Benchmark for Zn3As2O6 (Pbam)

Density: calculated: r2SCAN 4.26 g/cm³; PBEsol 4.25 g/cm³; r2SCAN+rVV10 4.36 g/cm³ | measured: 4.27 g/cm³ (reinerite, specific gravity); 4.28 g/cm³ (reinerite, calculated from X-ray cell)
Volume: calculated: PBEsol 15.71 Å³/atom; r2SCAN+rVV10 15.32 Å³/atom; r2SCAN 15.68 Å³/atom | measured: 15.58 Å³/atom (diffraction)